Computed values

| formula | space group | system | functional | result | expt. |
|---|---|---|---|---|---|
| ordered Mg0.375Zn0.25Cd0.375S | #6 | - | PBE | m_e* 0.18 m_0 | - |
| InN3Sc2 | #164 | - | PBE | average ε_∞ 9.396; direction-averaged n(0) 3.065; linear birefringence (e-ray index minus o-ray index) -0.065 | - |
| HfPb3S9Zr2 | #65 | - | r2SCAN | density ρ 5.580 g/cc; avg. NN distance r_NN 2.574 Å; lattice constant a 7.017 Å; cell length b 21.89 Å; lattice parameter c 4.926 Å; Zr-site bond length averaged over the 6 nearest neighbours 2.528 Å | - |
| AsCoPPt | #25 | - | WC | D(E) averaged from about 0.2 eV below to about 0.2 eV above E_F 0.626 states/eV per atom | - |
| C2PtRb2 | #164 | - | PBEsol | m_e* 0.27 m_0 | - |
| indium monoselenide (InSe) | #216 | - | r2SCAN+D4 | volume 34 Å³ per atom | - |
| Li16N8OSb2 | #148 | at 6 gigapascals | PBE | relative volume variation -6.466 % | - |
| CoH | Fm-3m | - | PBE | magnetic moment per atom 0.6 μ_B/atom | - |
| strontium hafnate (SrHfO3) | #127 | - | MACE-MPA-0+D3(BJ) (machine-learned potential) | volume 14 Å³ per atom | - |
| stannite-type copper cadmium tin selenide | - | at 4 gigapascals | LDA | volume 22 Å³ per atom | Cu2CdSnSe4 (I-42m) at ambient pressure: volume 24.26 Å³/atom (diffraction) |
| cesium hexaiodoplatinate (Cs2PtI6) | #225 | - | HSE06@PBE | calculated band gap 1.3 eV | band gap 1.3 eV (powder, experimental gap) |
| IrPt3Si4 | Pm | - | PBEsol | density ρ 12.61 g/cc; avg. NN distance r_NN 2.410 Å; lattice constant a 5.479 Å; cell length b 3.593 Å; lattice parameter c 5.954 Å; β (conventional cell) 90.33 ° | - |
| N3NbTaZr | #15 | +1% [001] uniaxial strain | CHGNet 0.3.0 (machine-learned potential) | E_strain 0.254 meV per atom; uniaxial stress σ (positive in tension) 0.694 GPa | - |
| ordered Cs0.5Na0.5H | #166 | - | PBEsol | volume 21 Å³ per atom | - |
| Bi2Mg2Sr | #164 | -1.2% [11-20] uniaxial strain | LDA | E_strain 0.886 meV per atom; uniaxial stress σ (positive in tension) -0.778 GPa | - |
| C2DyGd2Ni7 | #194 | - | PBE+U | formation enthalpy -0.2 eV atom⁻¹ | - |